DFT results

NaBaAs [P4/nmm]; r2SCAN+rVV10; volume 30 Å³/atom
SnS4 [P-1]; r2SCAN+rVV10; volume 25 Å³/atom
CuCoF6 [C2/m]; r2SCAN+U; volume 12 Å³/atom
ErMnC2 [Amm2]; r2SCAN meta-GGA; volume 12 Å³/atom
NaLuO2 [I41/amd]; r2SCAN meta-GGA; volume 13 Å³/atom
LiHfSn [P63/mmc]; r2SCAN meta-GGA; volume 19 Å³/atom
Hf3Ni2Be7 [R-3m]; r2SCAN meta-GGA; volume 12 Å³/atom
Ba2AuAs [Cmcm]; r2SCAN meta-GGA; volume 37 Å³/atom
NpPt2GeSi [P4/nmm]; r2SCAN meta-GGA; volume 18 Å³/atom
TaSI3 [P2/c]; r2SCAN+rVV10; volume 34 Å³/atom
CrB3 [R-3m]; DFT (PBE); volume 7 Å³/atom
BiCu3S8 [R-3]; r2SCAN+rVV10; volume 18 Å³/atom
TaMn4Ni [P4/mmm]; r2SCAN meta-GGA; volume 14 Å³/atom
CuMg2CrSe4 [Cmmm]; r2SCAN+rVV10; volume 19 Å³/atom
Ca2Ni4Zn13 [R3m]; r2SCAN meta-GGA; volume 15 Å³/atom
Tl2OCl3 [P-3m1]; vdW-DF3-opt2; volume 24 Å³/atom
BeV2O6 [I4/mmm]; r2SCAN meta-GGA; volume 23 Å³/atom
K3VO3S [P21/m]; DFT (PBE); volume 26 Å³/atom
CeFeO3 [Pnma]; HSE06 hybrid DFT; volume 12 Å³/atom
LiMn2Ge [Cmcm]; r2SCAN meta-GGA; volume 14 Å³/atom
Si3N4 [Cmc21]; r2SCAN meta-GGA; volume 11 Å³/atom; vs observed: Si3N4 (P63/m): volume = 10.40 Å³/atom (295 K, diffraction)
LaNi2Al5 [Immm]; DFT (PBE); volume 17 Å³/atom
monoclinic CoGeO3; r2SCAN+rVV10; volume 11 Å³/atom; vs observed: volume = 11.11 Å³/atom (diffraction)
LuRuCdH6 [F-43m]; DFT (PBEsol); volume 9 Å³/atom
NiPdF4 [I41md]; r2SCAN+U; volume 13 Å³/atom
GaGeBr3 [R3c]; vdW-DF-cx; volume 31 Å³/atom
V6BeP [Pm-3]; DFT (PBE); volume 12 Å³/atom
FePd2Au [P4/mmm]; r2SCAN meta-GGA; volume 15 Å³/atom
ZrHgZn [P63/mmc]; r2SCAN meta-GGA; volume 19 Å³/atom
TiSb2O6 [P3]; r2SCAN+D4; volume 13 Å³/atom
ScAsS [P4/nmm]; r2SCAN meta-GGA; volume 18 Å³/atom
LiAlV4O6 [C2]; r2SCAN+U; volume 9 Å³/atom